Calculated properties

1. Ni₃S₈ in R-3: DFT-r2SCAN V/N 16.2 Å³/atom
2. ErNbN₂ in R-3m: DFT-r2SCAN V/N 12.0 Å³/atom
3. SrAl₂SiO₃N₂ in P2₁2₁2₁: DFT-r2SCAN V/N 12.5 Å³/atom
4. PrMgGe in I4/mmm: DFT-r2SCAN V/N 24.5 Å³/atom
5. Co₁₅SiB₁₆ in Cm: DFT-r2SCAN V/N 7.7 Å³/atom
6. Be₂₆PdSe₂₇ in F-43m: DFT-r2SCAN V/N 17.5 Å³/atom
7. Ba₂MgTi₃O₉ in P4/mmm: r²SCAN+rVV10 V/N 12.1 Å³/atom
8. K₂LiTa₆O₁₂(PO₄)₃ in P1: DFT-HSE06 V/N 14.7 Å³/atom
9. Ba₂OBr₂ in Ibam: DFT-HSE06 V/N 32.0 Å³/atom
10. TaMoS₄ in Pm: r²SCAN+D4 V/N 18.9 Å³/atom
11. NaGeN in P6₃mc: HSE06+D3 V/N 13.4 Å³/atom
12. Ag16Mg7CdO32 in I-4: DFT-r2SCAN V/N 11.6 Å³/atom
13. PaCo₃ in Pm-3m: DFT-r2SCAN V/N 13.6 Å³/atom
14. PrRhI in P-3m1: r²SCAN+D4 V/N 31.2 Å³/atom
15. Mg₂InN in P6₃/mmc: DFT-HSE06 V/N 17.1 Å³/atom
16. Sc₃MgAl in Cmcm: DFT-PBEsol V/N 21.1 Å³/atom
17. ilmenite-type silver antimonate: DFT-r2SCAN V/N 13.8 Å³/atom; vs experimental value: AgSbO3 (Fd-3m): volume 13.44 Å³/atom (298 K, diffraction)
18. Ba₇Bi₃O₂ in I4/mmm: r²SCAN+rVV10 V/N 35.0 Å³/atom
19. ZnMnO(AsO₄) in Pnma: r²SCAN+U V/N 12.7 Å³/atom
20. AuSn₃Se₂ in P4/nmm: DFT-r2SCAN V/N 28.9 Å³/atom
21. PbPtSe in P213: DFT-r2SCAN V/N 22.2 Å³/atom
22. AgCdInSe₃ in I-42d: r²SCAN+rVV10 V/N 27.9 Å³/atom
23. Sc₄C₃ in I-43d: r²SCAN+rVV10 V/N 13.2 Å³/atom
24. Al₈Ge in I4/mmm: revTPSS V/N 16.2 Å³/atom